Simulation summary

BiISi (space group P3m1) / r²SCAN+rVV10 / energy barrier for interlayer sliding: 1.02 meV Å⁻²
Ba₅Cd₄O₁₅Zn₆ (space group C2/m) / DFT-LDA / ρ: 7.15 g/cm^3
HO–Si(O)–NH–Si–NH2 dimers at −1% strain / Quantum ESPRESSO (PBE, equivalent core) / N 1s core-level shift: -0.03 eV / ΔEB(Si 2p) of the left atom: 2.15 eV
Pt2Si (space group Pnma), (001) surface / r2SCAN meta-GGA / surface energy per unit area: 1.5 J m⁻²
LaMgPbSb (space group P4/nmm) / r2SCAN meta-GGA / ρ: 7.09 g/cm^3 / energy above the convex hull of competing phases: 88 meV per atom / atomization energy per atom: 3.49 eV per atom / total DOS at the Fermi energy: 0.36 per eV per atom
CsCl-type HfPt (100) / r2SCAN meta-GGA / surface energy per unit area: 1.4 J m⁻²
BaPd₂Si (131) (space group Cmcm) / r2SCAN meta-GGA / electron work function: 3.2 eV
AlInSe₄Si (110) (space group I222) / r2SCAN meta-GGA / semi-local DFT ionization potential (IP): 5.46 eV / EA (semi-local DFT): 2.82 eV
Ba₂IrO₆Ta (210) (space group Fm3̄m) / r2SCAN meta-GGA / surface energy per unit area: 1.5 J m⁻²
CsIr₂Sb₂ (space group I4/mmm) / r²SCAN+rVV10 / cell volume per atom: 27 Å^3/atom
10^17.62 cm⁻³ P-doped ZnTe from growth at 1000 °C and anion share 0.31 / VASP (PBEsol) / common logarithm of the number of holes per cubic centimeter: 18.63 / acceptor ionization energy EA: 0.0447 eV / log₁₀ of the solute saturation concentration in cm⁻³: 20.28 / μ − μ_sat: -1.07 eV
CaO₂Sr (space group R3̄m) / DD-r²SCANH with spin-orbit coupling / computed band gap: 6.3 eV
ZrTi2Ge (space group P4/mmm) / r2SCAN meta-GGA / computed band gap: 0.0 eV
BaInLuTe₄ (space group Pnma) / HSE06 hybrid DFT / computed band gap: 1.2 eV
EuNiP (space group P6̄m2) / r2SCAN meta-GGA / maximum atomic magnetic moment μ_max: 6.68 μB / magnetic polarization J: 1.39 T / magnitude of the spin polarisation of the Fermi-level density of states: 69 % / energy of the lowest non-ferromagnetic order relative to the ferromagnetic state: 18 meV per magnetic atom
CaBe2N2 (space group I4/mcm) / r²SCAN+rVV10 / cell volume per atom: 10 Å^3/atom; vs observed: volume = 10.64 Å³/atom (diffraction)
strontium magnesium molybdate (Sr₂MgMoO₆) (space group I4/m) / r²SCAN+rVV10 / ρ: 5.34 g/cm^3 / energy above the convex hull of competing phases: -47 meV per atom / atomization energy per atom: 5.84 eV per atom
SiO2: α-quartz with 1 B, 1 Na and 1 H added, and 1 O removed, in charge state +2, structure 5c766a / our DFT code (PBEsol) / E − E_start: -3.71 eV
Al₃Hf₂Ir (space group R3̄m) / r2SCAN meta-GGA / cell volume per atom: 17 Å^3/atom
LuMo₆Zr₂ (0001) (space group P3̄m1) / GGA-PBE / electron work function: 2.8 eV
cadmium chloride (CdCl₂) (space group P4/nmm) / HSE06+D3 / formation energy: -1.2 eV per atom; vs observed: CdCl2 (trigonal, R-3m): formation enthalpy = -392 kJ/mol, or -1.35 eV/atom
Al₂₂Ga₂₂B₄N₄₈ doped with carbon / VASP (PBEsol, Makov-Payne) / (+1/−1) charge transition level (CTL) depth: 0.266 eV / correlation energy (U): 0.408 eV
B₂BePt₂ (101) (space group I4/mmm) / GGA-PBE / surface energy per unit area: 1.1 J m⁻²
CoSi₂Sm (110) (space group Cmcm) / r2SCAN meta-GGA / ΔE_H* (r2SCAN): -0.33 eV